DFT-PBE run on Nd4N2S3 (C2/m, #12) (remark: 4f moments left out) finished: magnetic moment = 0.0 μB/atom
r2SCAN+U run on MnNbSbO6 (Cmmm) finished: formation energy = -2.3 eV/atom
DFT-HSE06 run on FeGa3O6 (iron gallium oxide) (Cm, #8) finished: narrowing of the HSE06 gap on aligning the spins = 0.55 eV, HSE06 gap with parallel spins = 3.34 eV
DFT-HSE06 run on LuYO2I2 (P4mm) finished: theoretical least direct gap = 4.59 eV
r2SCAN+rVV10 run on Pb(OH)4 (P21, #4), spin polarization neglected finished: density = 5.59 g/cm³, cohesive energy = 3.66 eV/atom
r2SCAN+U run on Fe5V3O12 (iron vanadium oxide) (C2, #5) finished: theoretical least direct gap = 1.03 eV
DFT-r2SCAN run on TiNbC (titanium niobium carbide) (Cmmm, #65) finished: formation energy = -0.6 eV/atom
HSEsol run on TlAuS2 (thallium gold sulfide) (P4/mbm, #127) finished: theoretical least direct gap = 1.16 eV, theoretical band gap with spin-orbit coupling = 0.34 eV, density = 7.96 g/cm³, energy above competing phases = 33 meV/atom
DFT-r2SCAN run on ZrSb (zirconium antimonide) (Cmcm, #63) finished: density = 7.44 g/cm³, cohesive energy = 4.93 eV/atom, states at Fermi level = 0.63 per eV per atom
DFT-r2SCAN run on intermetallic CoPd4 (I4/m, #87) finished: density = 11.15 g/cm³, cohesive energy = 4.22 eV/atom, states at Fermi level = 1.009 per eV per atom
DFT-r2SCAN run on PaV2O6 (protactinium vanadium oxide) (P-31m, #162) finished: formation energy = -3.1 eV/atom
DFT-r2SCAN run on Sc2Fe2C3 (C2/m) finished: density = 4.91 g/cm³, energy above competing phases = 84 meV/atom, cohesive energy = 6.04 eV/atom, states at Fermi level = 0.24 per eV per atom
r2SCAN+rVV10 run on Pb2PdI6 (lead palladium iodide) (P21/c, #14) finished: formation energy = -0.6 eV/atom
DFT-PBE run on Fe2Hf3Ta2O13 (iron hafnium tantalum oxide) (Cm, #8) finished: magnetic moment = 0.0 μB/atom
r2SCAN linear response, mean field run on Ni2MnSe3 (P63/mcm) finished: mean-field Néel temperature by linear response = 733 K
r2SCAN+D4 run on BiAlBr4 (bismuth aluminum bromide) (P31, #144) finished: volume = 35 Å³/atom
DFT-r2SCAN run on Cs2S2 (cesium sulfide) (Immm, #71) finished: volume = 43 Å³/atom [experiment: volume 43.97 Å³/atom (diffraction)]
DFT-r2SCAN run on Cs4Cu2O3 (cesium copper oxide) (Cc, #9) finished: volume = 28 Å³/atom
DFT-r2SCAN run on KMn2CuAs2 (potassium manganese copper arsenide) (I4/mmm, #139) finished: largest atomic moment = 4.04 μB, magnetisation = 0.00 T, lead of parallel spins over the best other order = -392 meV per magnetic atom
r2SCAN+U run on CoTeO3 (Pnma, #62) finished: density = 6.41 g/cm³, energy above competing phases = 40 meV/atom
DFT-HSE06 run on Ag2S (silver sulfide) (Cmcm, #63) finished: theoretical least direct gap = 2.17 eV [experiment: Ag2S (P21/c): band gap 1.14 eV]
DFT-r2SCAN run on intermetallic Yb2Ga (Pnma, #62) finished: density = 8.88 g/cm³, energy above competing phases = -22 meV/atom, cohesive energy = 2.78 eV/atom, states at Fermi level = 1.62 per eV per atom
DFT-r2SCAN run on Ba2Cr3As2O2 (I4/mmm, #139) finished: volume = 19 Å³/atom
r2SCAN+D4 run on C2N2Se2 (P21212) finished: volume = 20 Å³/atom [experiment: C2N2Se2 (P212121): volume 21.17 Å³/atom (125 K, diffraction)]
DFT-HSE06 run on LiCa2AlGe2 (lithium calcium aluminum germanide) (Pmc21, #26) finished: theoretical band gap = 0.0 eV
r2SCAN with spin-orbit coupling run on LiCuThSe3 (lithium copper thorium selenide) (Cmcm, #63) finished: band gap with spin-orbit coupling in r2SCAN = 2.12 eV
a test of r2SCAN's magnetic order (no splitting calculated) run on orthorhombic Cu2MnGeS4 finished: mean altermagnetic splitting in HSE06 = 0.000 eV
r2SCAN+rVV10 run on NiTi2S4 (nickel titanium sulfide) (Cm, #8) finished: formation energy = -1.4 eV/atom
DFT-r2SCAN run on NaBe4P3 (P-3m1) finished: formation energy = -0.4 eV/atom
LAK run on KNa2P (potassium sodium phosphide) (Pmmn, #59) finished: magnetic moment = 0.0 μB/atom
DFT-HSE06 run on RbBa2Nb3O10 (rubidium barium niobium oxide) (P1, #1) finished: theoretical least direct gap = 4.07 eV, density = 5.69 g/cm³, energy above competing phases = 41 meV/atom
DFT-r2SCAN run on MnCoIrSi (manganese cobalt iridium silicide) (P4/nmm, #129) finished: formation energy = -0.6 eV/atom